DFT results

- CsH2N [Cm], -1% biaxial strain in the (100) plane: r2SCAN meta-GGA lowest zone-centre optic mode frequency (negative when imaginary) 77.52 1/cm, average electronic part of the relative permittivity 2.684, zero-frequency electronic refractive index (directional average) 1.638
- Zn3MgNa2K2P4 [Fmm2]: HSE06 hybrid DFT theoretical lowest direct bandgap 1.606 eV
- ZrSnSe4 [C2/m], on the lattice of ZrTiSe4: r2SCAN+rVV10 theoretical electronic band gap 0.00 eV
- HfZnO3 [R3c]: r2SCAN meta-GGA ρ 8.399 g cm⁻³, avg. NN distance rNN 2.002 Å, lattice constant a 5.283 Å, c-axis length 14.33 Å, average Zn-site bond length (6 nearest neighbors) 2.187 Å
- Al3PdZr3Si2 [P-62m]: DFT (PBEsol) lowest zone-centre optic mode frequency (negative when imaginary) 108.1 1/cm, ρab (phonon-limited, 300 K) 110.0 μΩ·cm, ρc (phonon-limited, 300 K) 134.5 μΩ·cm, e-ph coupling constant 0.871, electronic mean free path at T = 300 K 2.157 nm
- Zn3TeS2 [I212121]: HISS theoretical lowest direct bandgap 2.469 eV
- Sc2InN3 [I-4m2], on the lattice of InGa2N3: PET-OMat-S (machine-learned potential) (remark: without LO-TO splitting) highest phonon wavenumber at q = 0 (without LO–TO splitting) 727 1/cm
- Pt2Nd [Fd-3m]: MACE-MPA-0 (machine-learned potential) enthalpy of formation -1.06 eV/atom; vs lab value: formation enthalpy = -293.8 kJ/mol (powder, direct synthesis calorimetry)